First-principles data

DFT-PBEsol predicts that Ba2GeTe3 [P-3m1, No. 164] has an average volume per atom of 36.3 Å^3/atom. optB86b-vdW gives Co6NiGe4 [P3m1, No. 156] a magnetic moment of 0.28 μB per atom. DFT-PBEsol gives orthorhombic CsPbBr3 (-0.8% [010] uniaxial strain) an onset of the high-absorption region (α ≥ 10/μm) of 3.665 eV, a 589 nm reflectivity of 15.68 %, a n at 589 nm of 2.311, a k at 589 nm of 0.000, a n at 193 nm of 1.138 and a k at 193 nm of 0.800. DFT (LDA) predicts that 1T-TiS2 (-2% [0001] uniaxial strain) has an average volume per atom of 17.0 Å^3/atom. As measured, unstrained TiS2 (P-3m1) has a volume of 19.14 Å³/atom (diffraction). DFT-PBEsol gives Ta2V2CrRh [P2/m, No. 10] an average volume per atom of 14.4 Å^3/atom. vdW-DF2 predicts that HfZrMo4O16 [C2, No. 5] ((001) biaxial strain, ε = +1%) (remark: doubtful) has a harmonic mean of the directional hole effective masses of 2.148 m₀. DFT-HSE06 gives 6H hexagonal perovskite Ba3SrTa2O9 ((0001) in-plane biaxial strain of +2.4%, no out-of-plane cell relaxation) a calculated min. direct gap of 5.654 eV, an elastic strain energy of 13.19 meV/atom and a mean in-plane stress σ∥ (positive = tensile) of 5.244 GPa. PET-OMAD-S (machine-learned potential) gives Rb2SrCdP2 [P-4m2, No. 115] an E_f of -0.54 eV per atom. DFT-PBEsol predicts that U3Si [I4/mmm] (started as Fmmm) (remark: without LO-TO splitting) has an ω_max(Γ) of 305 1/cm. DFT-r2SCAN predicts that Fe5Al3 [Im-3m, No. 229] ((001) biaxial strain, ε = +1%) has an electronic density of states near the Fermi level (within about 0.2 eV) of 0.725 states/eV per atom, a spin polarisation in the vicinity of the Fermi level of -44.99 % and a largest single-site spin moment (m_max) of 2.715 μB. BLYP predicts that Y2Ir2Co [Immm, No. 71] (at p = 10 GPa) has an electronic density of states near the Fermi level (within about 0.2 eV) of 0.992 states/eV per atom, a spin polarisation in the vicinity of the Fermi level of -43.88 % and a largest single-site spin moment (m_max) of 0.900 μB. DFT-r2SCAN predicts that PbSrPBr [R3m, No. 160] has a volumetric mass density of 5.306 g/cm3, a mean distance to the closest neighbouring atom of 2.956 Å, a cell length a of 4.268 Å, a lattice constant c of 24.14 Å and an average distance from the Pb site to its 6 nearest neighbors of 3.356 Å. PET-MAD-S 1.6 (machine-learned potential) gives ScPd4ZnGa2 [I-4m2, No. 119] a largest normal-mode wavenumber at the simulation cell's Brillouin-zone center of 260.4 1/cm. DFT-PBEsol gives MgCd3Te4 [I-42m, No. 121] a harmonic mean of the directional hole effective masses of 0.214 m₀. DFT-PBEsol gives Mg2Cd3SeTe4 [Cm, No. 8] an E_f of -0.59 eV per atom. r2SCAN+rVV10 predicts that WSn2S5Se [P3m1, No. 156] has an average volume per atom of 21.8 Å^3/atom.